First-principles data

When ZrNb2N2 (zirconium niobium nitride) (P63/mmc, no. 194) is calculated with r2SCAN, the energy of formation is -1.29 eV/atom.

When Ru2P2Se (Pmn21) is calculated with r2SCAN+rVV10, the volume is 15.3 Å³/atom.

We ran r2SCAN on TaSi (tantalum silicide) (Pnma, no. 62) and found that its density is 11.45 g/cm³, its energy above competing phases is 150 meV/atom, its cohesive energy is 6.74 eV/atom and its states at Fermi level is 0.47 per eV per atom.

When YSc2Ge (yttrium scandium germanide) (P21/m, no. 11) is calculated with r2SCAN (remark: the magnetic order is undecided), the net moment is 0.34 μB/atom.

We ran r2SCAN on intermetallic Mo2PdCu (P4/nmm, no. 129) and found that its net moment is 0.00 μB/atom.

We ran r2SCAN on ScAlCO (10-10) (P63mc, no. 186) and found that its surface energy is 1.62 J/m2.

We ran r2SCAN on aluminum phosphate (AlPO4) (I41, no. 80) and found that its net moment is 0.00 μB/atom.

When YInN2 (yttrium indium nitride) (Cmcm, no. 63) is calculated with r2SCAN, the density is 6.53 g/cm³, the energy above competing phases is 91 meV/atom and the cohesive energy is 4.96 eV/atom.

We ran r2SCAN+rVV10 on Cd2Zn5Fe2S10 (P-4) and found that its net moment is 0.00 μB/atom.

We ran r2SCAN+rVV10 on Mn5AgAs2 (manganese silver arsenide) (I4/mmm, no. 139) and found that its energy of formation is -0.13 eV/atom.

We ran r2SCAN+rVV10 on wurtzite magnesium selenide (P63mc, no. 186) and found that its energy of formation is -1.45 eV/atom. Experimentally, MgSe (Fm-3m) has a formation enthalpy of -293 kJ/mol (powder, tabulated experimental enthalpy).

When SrNbVO6 (strontium niobium vanadium oxide) (P21/c, no. 14) is calculated with r2SCAN, the volume is 13.9 Å³/atom.